First-principles data

* Hf<sub>6</sub>CoGa<sub>2</sub> [P-62m, hexagonal], point defect Mo<sub>Hf</sub> (13-fold site), doped with 16.7% molybdenum: r²SCAN+SOC near-Fermi-level density of states (DOS, window half-width ≈ 0.4 eV) 0.889 states/eV per atom
* PtPdCu<sub>2</sub>(110) [Fm-3m, cubic], 8.4-Å-thick slab: MGGAC (remark: doubtful) near-Fermi-level density of states (DOS, window half-width ≈ 0.2 eV) 1.283 states/eV per atom
* Cu3Sn2Bi [P63/mmc], (10-10) surface, 7.3 Å film: r²SCAN average nearest-neighbor distance 2.553 Å, slab thickness d between the centres of the outermost atoms 5.959 Å, closest atom–atom distance 2.424 Å
* TiSbTe(100) [Immm, orthorhombic], 11.1-Å-thick slab: HSE (remark: doubtful: it includes the strain energy of another functional's geometry) surface energy 1.03 J/m^2
* Fe2CoPt5Ni4 [P1]: r²SCAN ΔH<sub>f</sub> -0.16 eV atom⁻¹
* Zr6AgGa [Pm-3]: GGA-PBEsol calculated energy gap 0.00 eV
* Ba<sub>2</sub>Au<sub>3</sub>Zn<sub>4</sub>Ge [P-4m2, tetragonal], point defect Au<sub>Zn</sub><sup>0</sup> (site 1 of 3), 30 atoms/cell: r²SCAN+SOC near-Fermi-level density of states (DOS, window half-width ≈ 0.4 eV) 0.405 states/eV per atom
* Sr2PtPd3 [R-3m], neutral H interstitial, 24-atom cell: r²SCAN maximum host-atom displacement Δr<sub>max</sub> 0.090 Å
* InTeS<sub>2</sub>(10-10) [R-3m, rhombohedral], 4.4-Å-thick slab: DFT-LDA (remark: doubtful: it includes the strain energy of another functional's geometry) surface energy 0.62 J/m^2
* In<sub>7</sub>NP<sub>3</sub>As<sub>3</sub> [Imm2, orthorhombic], point defect As<sub>P</sub><sup>0</sup> (site 1 of 3), 28-atom supercell, elemental reference states: PET-OMat-S (machine-learned potential) formation enthalpy 0.05 eV
* ZrAu2Al [P63/mmc]: EAM (force field) bulk modulus 96 GPa
* Ga<sub>2</sub>SSe<sub>2</sub>(010) [Cm, monoclinic], 9.4-Å-thick slab: DFT-LDA E<sub>vac</sub> − E<sub>CBM</sub> 3.90 eV
* Hf<sub>2</sub>Mo<sub>3</sub>Ge<sub>4</sub>(100) [P2<sub>1</sub>/c, monoclinic], 12.8-Å-thick slab: HISS (remark: doubtful: it includes the strain energy of another functional's geometry) surface energy 1.70 J/m^2
* ordered Cd<sub>0.875</sub>Hg<sub>0.125</sub>Se [P3m1, trigonal], point defect v<sub>Cd</sub><sup>0</sup> (site 3 of 7), 48-atom supercell, elemental reference states: TM (remark: doubtful: it includes the strain energy of another functional's geometry) formation enthalpy 3.12 eV
* MoP2 [Cmc21], As substituting for P (5-fold site), 4.17% As: HSE near-Fermi-level density of states (DOS, window half-width ≈ 0.4 eV) 0.113 states/eV per atom
* Sr<sub>2</sub>Cu<sub>2</sub>BiSb [C2/m, monoclinic]: GGA-PBEsol ΔH<sub>f</sub> -0.62 eV atom⁻¹
* Mg<sub>2</sub>CuInS<sub>4</sub> [I-42m, tetragonal]: HSE electron effective mass m* 0.23 m_e
* α-Cu3V2O8 [P-1]: M06-SX calculated largest eigenvalue gap in the neighborhood of the Fermi level 3.657 eV, calculated energy separation between the highest filled and lowest empty states 3.657 eV, largest on-site spin moment 0.780 Bohr magnetons; vs lab value: band gap = 2.18 eV (powder, diffuse reflectance)
* In<sub>2</sub>GaP<sub>3</sub> [C2/m, monoclinic]: PET-OMat-S (machine-learned potential) volume 19.8 A^3/atom
* ordered Hf<sub>0.6</sub>Ti<sub>0.4</sub>S<sub>0.4</sub>Se<sub>1.6</sub> [C2/m, monoclinic]: r²SCAN+D3(BJ) lattice parameter a 13.65 Å, b lattice parameter 3.652 Å, c 14.10 Å
* ordered Sn<sub>0.2</sub>Ge<sub>0.8</sub>S<sub>0.4</sub>Te<sub>0.6</sub> [R3m, rhombohedral]: SOGGA (remark: doubtful: it includes the strain energy of another functional's geometry) ΔH<sub>f</sub> -0.15 eV atom⁻¹
* WSb<sub>2</sub>S [C2/m, monoclinic]: r²SCAN calculated energy gap 0.00 eV
* SnGeSe2 [P21/m], sheet, 2 layers: vdW-DF-C09 E<sub>vac</sub> − E<sub>CBM</sub> 3.64 eV
* Na<sub>2</sub>LiRhH<sub>6</sub> [Fm-3m, cubic], point defect v<sub>Li</sub><sup>0</sup>, 40 atoms/cell: r²SCAN total magnetization of the cell 0.998 Bohr magnetons, largest on-site spin moment 0.066 Bohr magnetons